Simulation summary

Task: estimate the r²SCAN result for Na2LiF3 in Immm, No. 71.
Answer: cell volume per atom 10.8 Å^3/atom

Q: What does r²SCAN give for BaCaPd2Al4 in Amm2?
A: The cell volume per atom is 22.7 Å^3/atom.

Task: estimate the r²SCAN result for Sc6GaTe3S2 in C2/m.
Answer: cell volume per atom 22.1 Å^3/atom

Task: estimate the r²SCAN result for Ti2IrPdCu2Ga2 in P-4m2.
Answer: cell volume per atom 14.1 Å^3/atom

Task: estimate the r²SCAN result for Cm2AsS in R-3m, No. 166.
Answer: cell volume per atom 24.3 Å^3/atom

Q: What does r2SCAN+U give for KCe2Cl4F3 in Cmmm, No. 65?
A: The cell volume per atom is 26.3 Å^3/atom.

Q: What does r2SCAN+rVV10 give for MgBi3 in Imm2?
A: The cell volume per atom is 30.0 Å^3/atom.

Task: estimate the r2SCAN+rVV10 result for YAsTe in P4/nmm, No. 129.
Answer: cell volume per atom 24.9 Å^3/atom

Task: estimate the r2SCAN+U result for KMnMo2O8 in P-1, No. 2.
Answer: cell volume per atom 16.4 Å^3/atom

Task: estimate the r²SCAN result for Li3PdSc3O8 in R-3m, No. 166.
Answer: cell volume per atom 10.6 Å^3/atom

Task: estimate the r²SCAN result for HfCo4Au in F-43m, No. 216.
Answer: cell volume per atom 13.3 Å^3/atom

Q: What does r²SCAN give for CaY2Mg6 in P6/mmm, No. 191?
A: The cell volume per atom is 27.2 Å^3/atom.

Q: What does r²SCAN give for Sr2Pb7O16 in R-3?
A: The cell volume per atom is 14.1 Å^3/atom.

When W2MnB2 (P4/mbm) is measured, the volume is 10.58 Å³/atom (diffraction).
Q: What does r²SCAN give for W2MnB2 in Immm, No. 71?
A: The cell volume per atom is 10.5 Å^3/atom.

Task: estimate the r²SCAN result for CaSnWO6 in P-31c, No. 163.
Answer: cell volume per atom 13.3 Å^3/atom

Task: estimate the r2SCAN+U result for Ni2V8O15 in C2/c, No. 15.
Answer: cell volume per atom 9.9 Å^3/atom